## hexagonal Gd2O2S [P-3m1]
r²SCAN results
remark: without LO-TO splitting
maximum zone-center phonon frequency (no LO-TO splitting): 444 cm-1

## In5NP3As [R3m]
MACE-MPA-0 (machine-learned potential) results
remark: without LO-TO splitting
maximum zone-center phonon frequency (no LO-TO splitting): 511 cm-1

## potassium hexafluorotantalate [R-3m]
PBEsol results
remark: without LO-TO splitting
maximum zone-center phonon frequency (no LO-TO splitting): 679 cm-1

## rhombohedral Bi2Se3 [R-3m]
LDA results
remark: without LO-TO splitting
maximum zone-center phonon frequency (no LO-TO splitting): 178 cm-1
lab value: highest zone-centre phonon 172 cm⁻¹ (rhombohedral alpha, single crystal, Raman spectroscopy)

## Rh2LaSi2C [I4/mmm], keeping the LaRh2Si2N lattice
r²SCAN results
remark: without LO-TO splitting
maximum zone-center phonon frequency (no LO-TO splitting): 1124 cm-1

## GaB3As4 [P-3m1]
PBEsol results
remark: without LO-TO splitting
maximum zone-center phonon frequency (no LO-TO splitting): 784 cm-1

## In2Pt [Fm-3m]
HSEsol results
remark: without LO-TO splitting
maximum zone-center phonon frequency (no LO-TO splitting): 144 cm-1

## dititanium nitride [R-3m], at a pressure of 8 GPa
r²SCAN results
remark: without LO-TO splitting
maximum zone-center phonon frequency (no LO-TO splitting): 647 cm-1

## rock-salt gallium telluride
HISS results
remark: without LO-TO splitting
maximum zone-center phonon frequency (no LO-TO splitting): 62 cm-1
lab value: GaTe (C2/m): highest zone-centre phonon 284 cm⁻¹ (Raman scattering)

## SnHgAsSb [I2_12_12_1]
PET-OMAD-S (machine-learned potential) results
remark: without LO-TO splitting
maximum zone-center phonon frequency (no LO-TO splitting): 200 cm-1

## HgZn2CdSeTe3 [Cm]
PBEsol results
remark: without LO-TO splitting
maximum zone-center phonon frequency (no LO-TO splitting): 185 cm-1

## SrLaAuSTe2 [Cmcm]
r²SCAN results
remark: without LO-TO splitting
maximum zone-center phonon frequency (no LO-TO splitting): 235 cm-1

## NbRbSe3 [Cmc2_1], under biaxial strain of +2% in the (001) plane, other dimensions fixed
r²SCAN results
remark: without LO-TO splitting
maximum zone-center phonon frequency (no LO-TO splitting): 324 cm-1

## VWSe2Te2 [P3m1]
r²SCAN+rVV10 results
remark: without LO-TO splitting
maximum zone-center phonon frequency (no LO-TO splitting): 334 cm-1

## AgZrTa [Cmme]
EAM (force field) results
remark: doubtful: it relaxed to a cell whose proportions differ from the given one's by over 8%; without LO-TO splitting
maximum zone-center phonon frequency (no LO-TO splitting): 190 cm-1

## ordered InP0.75Sb0.25 [P-43m]
r²SCAN results
remark: without LO-TO splitting
maximum zone-center phonon frequency (no LO-TO splitting): 300 cm-1

## Bi2HfBa [R-3m], under biaxial strain of +2% in the (0001) plane, other dimensions fixed
PET-OMat-S (machine-learned potential) results
remark: without LO-TO splitting
maximum zone-center phonon frequency (no LO-TO splitting): 116 cm-1

## SnSi5 [I-4m2]
PBEsol results
remark: without LO-TO splitting
maximum zone-center phonon frequency (no LO-TO splitting): 475 cm-1

## ordered InAs0.25P0.75 [Pm-3m], -1% axial strain in the [110] direction
PET-OMat-S (machine-learned potential) results
remark: without LO-TO splitting
maximum zone-center phonon frequency (no LO-TO splitting): 223 cm-1

## Al2Cu2SeSTe2 [C2], uniaxial ε_[010] = +3%, ε⊥ = 0
PBEsol results
remark: without LO-TO splitting
maximum zone-center phonon frequency (no LO-TO splitting): 364 cm-1

## TiRu2Ge [Fm-3m], +3.6% shear strain between [110] and [001]
r²SCAN results
remark: without LO-TO splitting
maximum zone-center phonon frequency (no LO-TO splitting): 260 cm-1

## Bi2LaO4Br [P4/mmm], -1.6% axial strain in the [100] direction
PBEsol results
remark: without LO-TO splitting
maximum zone-center phonon frequency (no LO-TO splitting): 504 cm-1

## MgY2Al [Fm-3m]
PBEsol results
remark: without LO-TO splitting
maximum zone-center phonon frequency (no LO-TO splitting): 240 cm-1

## Au5Ni [Cmmm]
EAM (force field) results
remark: without LO-TO splitting
maximum zone-center phonon frequency (no LO-TO splitting): 149 cm-1